Simulation summary

WC gives beta-Si3N4 (space group P63/m) a volume per atom of 11 Å^3/atom. When it is measured, the volume is 10.39 Å³/atom (150 K, diffraction).
PBEsol gives BaZrAl8 (space group C2/m) (+1.2% strain applied along the [010] axis) a volume per atom of 21 Å^3/atom.